Calculated properties

formula  symmetry  case  method  remark  result  measured
InB2N3  Cmc21  +1.5% biaxial strain in the (100) plane  PET-OMAD-S (machine-learned potential)  -  lowest zone-center optical phonon frequency (negative if imaginary) -118.4 cm⁻¹  -
Ti$_4$S$_7$Te  #6  (001) in-plane biaxial strain of +2%, no out-of-plane cell relaxation  DFT-LDA  -  calculated bandgap energy 0.00 eV  -
AlGa$_3$N$_4$  #156  biaxially strained by -0.5% in the (0001) plane  DFT-LDA  -  CBM effective mass 0.23 m₀  -
Ge2ZrTiO6  I4mm  -  r2SCAN meta-GGA  -  calculated direct gap E$_g$,dir 2.974 eV  -
ZrS$_2$  -  nanosheet  HSE06@PBE  -  calculated bandgap energy 2.00 eV  -
Sn$_2$ZrS$_6$  #12  biaxially strained by -1.5% in the (001) plane  DFT (PBEsol)  -  CBM effective mass 0.68 m₀  -
Si$_5$GeN$_8$  #6  -3% [100] uniaxial strain  HSE06@PBE  -  calculated direct gap E$_g$,dir 5.609 eV  -
matlockite (PbFCl)  P4/nmm  -4.5% uniaxial strain along [001], other dimensions held  DFT (PBEsol)  -  calculated direct gap E$_g$,dir 3.399 eV  unstrained PbFCl (P4/nmm): optical gap 4.59 eV (single crystal, transmission edge)
MgSiN$_2$  #160  -  DFT (PBEsol)  -  volume 10.9 A^3/atom  -
Ga$_3$InN$_4$  #221  -  SevenNet-0 (machine-learned potential)  -  incompressibility 255 GPa  -
lonsdaleite (C)  #194  biaxially strained by -3% in the (10$\bar{1}$0) plane  GW (G0W0 from LDA)  -  calculated bandgap energy 4.51 eV  unstrained C (diamond, Fd-3m): band gap 5.5 eV (298 K)
Sn3Sb5  P4mm  -  PET-MAD-S 1.6 (machine-learned potential)  without LO-TO splitting  maximum zone-center phonon frequency (no LO-TO splitting) 155 cm⁻¹  -